Simulation summary

Q: What does DFT (PBEsol) give for YScCO (P63mc) (remark: doubtful)?
A: The static permittivity is 22.8.

Q: What does HSE06 hybrid DFT give for Na$_2$BaMnP$_2$O$_8$ (#164)?
A: The volume is 12.8 Å³/atom.

Q: What does HSE06 hybrid DFT give for Li$_2$HPS$_4$ (#1) (uniaxial strain ε = -3% along [100])?
A: The volume is 19.0 Å³/atom.

Task: estimate the vdW-DF3-opt2 result for 2H-molybdenum(IV) telluride (+0.75% biaxial strain parallel to (11$\bar{2}$0)) (remark: doubtful).
Answer: mean electron mass 0.52 m_e

Task: estimate the SOGGA result for CoAg$_2$CuIn$_2$ (#156).
Answer: energy of formation 0.12 eV/atom

Q: What does rigid-ion Morse (force field) give for Ca$_4$ZnO$_5$ (#79) (+0.5% biaxial strain parallel to (001))?
A: The volume is 12.9 Å³/atom.

Q: What does r²SCAN+rVV10 give for ScSb3Se6 (R-3m) (+0.5% biaxial strain in the (0001) plane)?
A: The calculated smallest direct gap is 0.182 eV.

Q: What does HSE12s give for RhLi7 (Fm-3m) (+1.12% shear strain between [001] and [110])?
A: The density of states within about 0.2 eV of the Fermi level is 0.345 states/eV per atom.

Task: estimate the SCAN+rVV10 result for Cu$_7$PtAu (#44).
Answer: density of states within about 0.2 eV of the Fermi level 0.308 states/eV per atom

Task: estimate the rMS-RPBEl result for CaPd$_3$Si$_2$ (#191).
Answer: volume 17.1 Å³/atom

Q: What does DFT (PBEsol) give for MgVSe$_2$ (#12) (remark: doubtful: differences from other cells or methods may come from unequal k-meshes, smearings or other settings)?
A: The largest spin moment on one atom is 2.434 μB.

Q: What does DFT (PBEsol) give for Cu$_2$CdPbTe$_4$ (#121)?
A: The energy of formation is -0.12 eV/atom.

Task: estimate the RS-DDH result for oxygen (#12) (under 4.5 GPa).
Answer: calculated smallest direct gap 2.078 eV

Task: estimate the HSE06 hybrid DFT result for Ga3BN2P2 (P3m1).
Answer: density of states within about 0.2 eV of the Fermi level 0.030 states/eV per atom

Q: What does MS-B86bl give for InAl$_3$SbAs$_3$ (#156)?
A: The volume is 26.3 Å³/atom.

Task: estimate the OFR2 result for MnFeGe (#194) (under 6 GPa).
Answer: volume 11.5 Å³/atom

Q: What does HSE06 hybrid DFT give for AgZrPd$_2$ (#194)?
A: The bulk modulus is 143 GPa.

Q: What does r²SCAN+D3(BJ)-ATM+SOC give for Pt2Pd3Si4 (P3m1)?
A: The density of states within about 0.2 eV of the Fermi level is 0.382 states/eV per atom.

Task: estimate the r2SCAN meta-GGA result for Li3CoC4 (Immm).
Answer: net moment 0.04 μB/atom

Task: estimate the r2SCAN meta-GGA result for LaCoSn$_6$ (#123) (under 1 GPa).
Answer: change in volume -1.552 %

Q: What does MS2 give for rosiaite-type lead metaantimonate?
A: The calculated smallest direct gap is 2.553 eV.

Q: What does r2SCAN meta-GGA give for CdCoF$_5$ (#71) (magnetic moments reversed on every other (001) plane)?
A: The largest spin moment on one atom is 3.263 μB and the energy relative to the ferromagnetic start is -3.99 meV per Co atom.

Q: What does CHGNet 0.3.0 (machine-learned potential) give for TiB (Pnma) (+1.2% biaxial strain in the (010) plane)?
A: The volume is 10.8 Å³/atom.
Measurements on unstrained TiB (Pnma) find a volume of 10.67 Å³/atom (diffraction).

Task: estimate the r2SCAN meta-GGA result for ScRh$_4$In$_3$ (#47) (uniaxial strain ε = -1.5% along [010]).
Answer: lattice constant a 3.391 Å, lattice constant b 4.360 Å, lattice constant c 8.881 Å, density 10.13 g/cm³, mean distance to the nearest neighbour 2.762 Å and shortest distance from Rh to its first shell of neighbours 2.762 Å